AlCaZn, (100) film, slab thickness of about 9 Å, indexed in the ordered cell, Al atoms nearest the surface replaced with In / DFT (PBEsol) / electron work function: 3.8 eV
NiSeO3 (space group Pnma) / DFT (PBEsol) (remark: not the ground state) / magnetic moment per atom: 0.4 Bohr magnetons per atom
Ru2Si(001) slab (space group C2/m), slab thickness = 21.7 Å / HSE06 hybrid DFT (remark: doubtful: it includes the strain energy of another functional's geometry) / specific surface energy: 2.5 J/m2
Au4MgScZn2 (space group R-3m), neutral Au on the Zn site, pure-element reservoirs, 32-atom supercell / MACE-MPA-0 (machine-learned potential) / ΔEf: 0.0 eV
ordered In0.625Al0.375Sb (space group Pm), neutral vacancy on the In sublattice (site 4 of 5), 32 atoms per supercell / HSE06 hybrid DFT / calculated widest DOS gap near the Fermi level EF: 0.768 eV / calculated ε(lowest unoccupied) − ε(highest occupied): 0.000 eV
Ni4Pd4Pt (space group I4/mmm), Co replacing Ni, 1 in every 12 substituted / r2SCAN+rVV10 / density of states within about 0.4 eV of the Fermi energy: 0.976 states/eV per atom / electron spin polarization in an energy window around EF: -69.86 % / total magnetic moment per cell: 17.53 μ_B / highest spin magnetic moment among all atomic sites: 2.277 μ_B
La2Ni3Si2, (001) film, slab thickness of about 12 Å, indexed in the ordered cell, Ni atoms nearest the surface replaced with Cu / HSE06 hybrid DFT / calculated energy band gap: 0.0 eV
Cu2O5Y2(010) slab (space group C2/m), slab thickness = 5.8 Å / HSE06 hybrid DFT / calculated direct band gap: 0.556 eV
In5GaSe3S3 (space group P3m1), Si substituting for Ga, 1 in 4 / HSE06+D3(BJ) (remark: doubtful: it includes the strain energy of another functional's geometry) / substitution energy E_sub: 2.1 eV
IrNiSe4 (space group C2/m), neutral vacancy on the Ir sublattice, pure-element reservoirs, 36-atom supercell / r2SCAN+D3(BJ) (remark: doubtful: the cell, or its vacuum, may be too small for this result) / ΔEf: 2.0 eV
ScHfTaO6 (space group P42nm), (100) surface, 9.6 Å film / MACE-MPA-0 (machine-learned potential) / specific surface energy: 1.1 J/m2
CuAl2-type dichromium boride(101) slab, slab thickness = 6.5 Å / r2SCAN meta-GGA / average nearest-neighbor distance: 2.084 Å / slab thickness between the outermost nuclei: 5.066 Å / separation of the closest pair of atoms: 1.970 Å
InPdPtZr(110) slab (space group F-43m), slab thickness = 6.9 Å / r2SCAN+SOC / density of states within about 0.2 eV of the Fermi energy: 0.526 states/eV per atom
AlCo4La (space group P-6m2), Zr replacing La, 1 in every 6 substituted / HSE06 hybrid DFT / density of states within about 0.4 eV of the Fermi energy: 0.391 states/eV per atom / electron spin polarization in an energy window around EF: -6.04 % / total magnetic moment per cell: 39.06 μ_B / highest spin magnetic moment among all atomic sites: 2.238 μ_B
FeSi-type ruthenium monosilicide (space group P2_13), Li replacing Si, 1 in every 16 substituted / DFT-LDA (remark: doubtful: it includes the strain energy of another functional's geometry) / substitution energy E_sub: 1.5 eV
BiMnO6Sr2 (space group C2/m) / r2SCAN meta-GGA / average distance between Sr and its 5 nearest neighbours: 2.606 Å
Ta2WCu, (110) film, about 9 Å thick / MS-B86bl / density of states within about 0.2 eV of the Fermi energy: 0.803 states/eV per atom
K6MnTe4 (space group P6_3mc) / r2SCAN meta-GGA / cell length a: 10.97 Å / c: 8.407 Å [experiment: a = 10.911, c = 8.387 Å (diffraction)]
Si4Ti3Zr2(010) slab (space group P2_1/c), slab thickness = 10.2 Å / DFT (PBEsol) / specific surface energy: 2.6 J/m2
AlCaSi (space group I4_1md), Sb replacing Si, 1 in every 10 substituted / AM05 (remark: doubtful: it includes the strain energy of another functional's geometry) / substitution energy E_sub: 0.0 eV
MgSr5(10-10) slab (space group P-62m), slab thickness = 18.2 Å / DFT (PBEsol) / electron work function: 2.6 eV
MgCd2Zn5O8 (space group Pm) / HSE06 hybrid DFT / calculated widest DOS gap near the Fermi level EF: 1.816 eV / calculated ε(lowest unoccupied) − ε(highest occupied): 1.816 eV
CNSiTi3 (space group P-3m1), neutral vacancy on the C sublattice, 48 atoms per supercell / DFT (PBEsol) / density of states within about 0.4 eV of the Fermi energy: 0.392 states/eV per atom
CuLuO2(11-20) slab (space group R-3m), slab thickness = 6.8 Å / HSE06 hybrid DFT / ionisation energy: 5.0 eV